{"compound": "Hf2SnS6", "system": "sheet", "method": "HSE06", "E_vac − E_VBM [eV]": 7.21}
{"compound": "ZrPtS2Se2", "space_group": "#6", "system": "sheet, 1L", "method": "LDA", "remark": "doubtful", "E_vac − E_VBM [eV]": 6.06}
{"compound": "wurtzite aluminum arsenide(10-10) slab", "system": "film thickness 14.0 Å", "method": "r²SCAN+D3(BJ)", "E_vac − E_VBM [eV]": 5.61, "experimental value": "AlAs (F-43m): ionisation energy = 6 eV"}
{"compound": "columbite-type tin dioxide(001) slab", "system": "film thickness 7.9 Å", "method": "PBEsol", "E_vac − E_VBM [eV]": 7.28, "experimental value": "SnO2 (P42/mnm): ionisation energy = 7.9 eV"}
{"compound": "thortveitite-type cadmium pyroarsenate(110) slab", "system": "film thickness 10.9 Å", "method": "PBEsol", "E_vac − E_VBM [eV]": 7.27}
{"compound": "InGaSSe", "space_group": "#160", "system": "sheet, layer count 3", "method": "optB86b-vdW", "E_vac − E_VBM [eV]": 5.82}
{"compound": "Ge2SSe", "space_group": "#26", "system": "sheet, layer count 2", "method": "HSE06@PBE", "remark": "doubtful", "E_vac − E_VBM [eV]": 5.03, "experimental value": "Ge2SSe (alloy, Pnma): ionisation energy = 5.6 eV (XPS)"}
{"compound": "rocksalt lead sulfide(001) slab", "system": "film thickness 12.0 Å", "method": "PBE", "E_vac − E_VBM [eV]": 4.51, "experimental value": "PbS (Fm-3m): ionisation energy = 5 eV (photoemission threshold)"}
{"compound": "2H-WTe2", "space_group": "P63/mmc", "system": "sheet, 2 layers", "method": "LDA", "E_vac − E_VBM [eV]": 4.91}
{"compound": "skippenite (Bi2Se2Te)", "space_group": "R-3m", "system": "sheet, 1 layer", "method": "HSE06@PBE", "E_vac − E_VBM [eV]": 6.20}
{"compound": "HfTiO4 (hafnium titanate)", "space_group": "#113", "system": "(001) surface, film thickness 6.2 Å", "method": "PBEsol", "E_vac − E_VBM [eV]": 7.30}
{"compound": "Pb4SnSeTe4(100) slab", "space_group": "#44", "system": "film thickness 9.1 Å", "method": "HSE06", "E_vac − E_VBM [eV]": 4.85}
{"compound": "zincblende SnGe(110) slab", "system": "H-terminated 8.6 Å slab", "method": "PBE", "E_vac − E_VBM [eV]": 4.49}
{"compound": "CsRbO2(100) slab", "space_group": "#44", "system": "film thickness 6.3 Å", "method": "HSE06@PBE", "E_vac − E_VBM [eV]": 3.24}
{"compound": "ZrNCl (zirconium nitride chloride)", "system": "sheet", "method": "PBE", "E_vac − E_VBM [eV]": 6.45}
{"compound": "CaCd2P2(11-20) slab", "space_group": "#164", "system": "film thickness 6.5 Å", "method": "PBE", "E_vac − E_VBM [eV]": 4.50}
{"compound": "SiGeO4", "space_group": "Cmmm", "system": "(100) surface, 6.1 Å film", "method": "PBE0@PBE", "E_vac − E_VBM [eV]": 10.00}
{"compound": "Si2N2O (disilicon dinitride oxide)", "space_group": "#36", "system": "(110) surface, film thickness 9.4 Å", "method": "PBEsol", "E_vac − E_VBM [eV]": 6.74}
{"compound": "wurtzite cadmium oxide(11-20) slab", "space_group": "#186", "system": "film thickness 3.6 Å", "method": "HSEsol", "E_vac − E_VBM [eV]": 6.63}
{"compound": "2H-SiC", "space_group": "P63mc", "system": "(11-20) surface, 4.6 Å film, hydrogen-capped", "method": "PBEsol", "E_vac − E_VBM [eV]": 5.47}
{"compound": "SnPbS2", "space_group": "P4/mmm", "system": "(110) surface, 5.8 Å film", "method": "r²SCAN", "E_vac − E_VBM [eV]": 4.38}
{"compound": "Rb2S (rubidium sulfide)", "system": "(111) film, approximately 9 Å thick, with Na on the outermost Rb sites", "method": "r²SCAN", "E_vac − E_VBM [eV]": 4.29}
{"compound": "GaAlO3(11-20) slab", "space_group": "#148", "system": "film thickness 9.9 Å", "method": "revPBE+D3(BJ)", "E_vac − E_VBM [eV]": 6.95}
{"compound": "BN (boron nitride)", "space_group": "#42", "system": "sheet, layer count 3", "method": "LDA", "E_vac − E_VBM [eV]": 6.00}
{"compound": "CdZnSe2(11-20) slab", "space_group": "#156", "system": "film thickness 6.3 Å", "method": "PBE", "E_vac − E_VBM [eV]": 5.85}
{"compound": "Zn6SeTe5(100) slab", "space_group": "#5", "system": "film thickness 12.7 Å", "method": "PW91", "E_vac − E_VBM [eV]": 5.22}
{"compound": "rutile titanium dioxide(100) slab", "system": "film thickness 13.9 Å", "method": "PBE", "E_vac − E_VBM [eV]": 7.58, "experimental value": "TiO2 (P42/mnm): ionisation energy = 7.36 eV (single crystal, (001) face, photoelectron spectroscopy)"}
{"compound": "In4GaAs4Sb(11-20) slab", "space_group": "#160", "system": "film thickness 6.5 Å", "method": "LAK", "E_vac − E_VBM [eV]": 5.04}
{"compound": "CdCl2 (cadmium chloride)", "space_group": "#166", "system": "sheet, layer count 4", "method": "PBE", "E_vac − E_VBM [eV]": 7.94}
{"compound": "In5GaSe6", "space_group": "#8", "system": "sheet, 1L", "method": "r²SCAN+D3(BJ)", "remark": "doubtful", "E_vac − E_VBM [eV]": 6.12}
{"compound": "SnSi3(11-20) slab", "space_group": "#156", "system": "H-terminated 4.1 Å slab", "method": "PBE", "E_vac − E_VBM [eV]": 5.50}
{"compound": "W2S3Te", "space_group": "#31", "system": "sheet, 1L", "method": "LDA", "remark": "doubtful", "E_vac − E_VBM [eV]": 6.05}